DFT results

At the r2SCAN+rVV10 level, TaPt<sub>2</sub>S<sub>3</sub>Se<sub>3</sub> in P3m1, No. 156 shows a mean density of states in a window of roughly ±0.2 eV centred on E<sub>F</sub> of 0.247 states/eV per atom.

According to DFT-r2SCAN, Sc<sub>3</sub>Fe<sub>2</sub>Au in P4/mmm, No. 123 has a mean density of states in a window of roughly ±0.2 eV centred on E<sub>F</sub> of 0.345 states/eV per atom.

At the DFT-PBEsol level, InGa<sub>2</sub>BP<sub>4</sub> in R3m, No. 160 shows a formation energy per atom of -0.11 eV/atom.

At the DFT-r2SCAN level, Rb<sub>2</sub>Ge<sub>2</sub>Se<sub>5</sub> in P2<sub>1</sub>/c, No. 14 (remark: doubtful) shows a hole eff. mass (directional harmonic avg.) of 7.131 m_0.

Experimentally, unstrained MgCu2SiS4 (Pmn21) has a volume of 18.83 Å³/atom (293 K, diffraction). At the MACE-MPA-0+D3(BJ) (machine-learned potential) level, MgCu<sub>2</sub>SiS<sub>4</sub> in Pmn2<sub>1</sub>, No. 31 (+0.75% isotropic strain within the (100) plane) shows a cell volume per atom of 18.5 Å3/atom.

According to r2SCAN+D3(BJ), Hf<sub>4</sub>SnS<sub>9</sub>Se in P3m1, No. 156 has an effective mass of electrons of 0.57 m_0.

At the DFT-PBEsol level, La<sub>4</sub>RhAg<sub>2</sub>In in R-3m, No. 166 ((0001) in-plane biaxial strain of +3%, no out-of-plane cell relaxation) shows a mean density of states in a window of roughly ±0.2 eV centred on E<sub>F</sub> of 0.827 states/eV per atom, an energy difference ΔE with respect to the unstrained lattice of 18.74 meV per atom and a half-trace of the in-plane stress tensor (compression negative) of 3.618 GPa.

At the DFT-r2SCAN level, TaRu2P2 in P-3m1 (on the lattice of TaNi2P2) shows a mean density of states in a window of roughly ±0.2 eV centred on E<sub>F</sub> of 0.553 states/eV per atom.

At the SevenNet-0 (machine-learned potential) level, AgAuCdO<sub>2</sub> in C2/c, No. 15 shows a softest optical mode frequency at q = 0 (negative if unstable) of 32.09 cm⁻¹.

At the DFT-PBEsol level, TaW4Mo4 in I4/mmm shows an elastic tensor component C<sub>33</sub> of 516.5 GPa, an elastic tensor component C<sub>44</sub> of 126.0 GPa, a ν<sub>VRH</sub> of 0.293, a polycrystalline longitudinal elastic wave velocity v<sub>l</sub> of 5.610 km/s, a shear sound speed (polycrystalline) of 3.034 km/s and a Debye temperature derived from elastic moduli of 402.6 K.

At the DFT-PBEsol level, Ta<sub>2</sub>Pd<sub>3</sub>Pt<sub>3</sub> in Pmmm, No. 47 shows a softest optical mode frequency at q = 0 (negative if unstable) of 88.50 cm⁻¹.

According to r2SCAN+D3(BJ), Pt<sub>2</sub>S<sub>3</sub>Te in C2/m, No. 12 has a cell volume per atom of 21.2 Å3/atom.

According to BEEF-vdW, Mn<sub>3</sub>Co<sub>2</sub> in C2/c, No. 15 (remark: doubtful: it includes the strain energy of another functional's geometry) has a formation energy per atom of 0.07 eV/atom.

As measured, AgGaSe2 (chalcopyrite, I-42d) has a band gap of 1.85 eV. According to r2SCAN+SOC, silver gallium diselenide (AgGaSe<sub>2</sub>) in P-4m2, No. 115 has a calculated band-gap energy of 0.26 eV.

According to MACE-MPA-0 (machine-learned potential), LuInOSe<sub>2</sub> in P4/nmm, No. 129 has an incompressibility of 68 GPa.

According to DFT-PBEsol, TiW in I41/amd has a cell volume per atom of 15.7 Å3/atom.